Computed values

Q: What does MS2 give for the (110) face of antifluorite lithium selenide (film 17.0 angstroms in thickness)?
A: The calculated direct band gap is 3.574 eV.

Q: What does HSE06 give for Li_Ni in nickel oxide (NiO) in R-3m (substituted fraction x = 1/14)?
A: The calculated largest gap near EF is 4.036 eV, the calculated HOMO-LUMO energy gap ΔEHL is 0.000 eV, the total magnetization of the cell is 1 μB and the largest single-site spin moment (m_max) is 1.647 μB.
In the lab, undoped NiO (R-3m) shows a band gap of 4.0 eV (powder, O K-edge x-ray emission and absorption).

Q: What does LDA give for a (001) surface slab of O₄Sr₂V (about 13 Å thick, with barium in place of the outermost strontium)?
A: The DOS within ~0.2 eV of EF is 0.324 states/eV per atom, the degree of spin polarisation around EF is 80.32 % and the largest single-site spin moment (m_max) is 0.650 μB.

Q: What does PBE give for Nb_Ti (site 1 of 2) in C₅Si₃Ti₂ in P3m1 (25% Nb substitution) (remark: doubtful: the moment doesn't fit the electron count, so bands are partly filled on this k-mesh)?
A: The calculated largest gap near EF is 0.419 eV and the calculated HOMO-LUMO energy gap ΔEHL is 0.000 eV.

Task: estimate the PBE result for the (100) surface of Sr2ZrTiO6 in I4/m (5.6 Å film).
Answer: calculated direct band gap 3.618 eV

Task: estimate the r2SCAN result for AlB₄InN₃P₃ in Cm.
Answer: DOS within ~0.4 eV of EF 0.113 states/eV per atom

Task: estimate the PBEsol result for Ta_Ti in NiSi₂Ti in Pmmm (25% Ta-doped, +1.5% (010) epitaxial strain ({110} in tetragonal indexing)).
Answer: DOS within ~0.4 eV of EF 0.504 states/eV per atom

Q: What does PBEsol give for I_Br (site 1 of 2) in BrClLi₂ in Imma (substituted fraction x = 1/8)?
A: The substitution energy is 0.84 eV.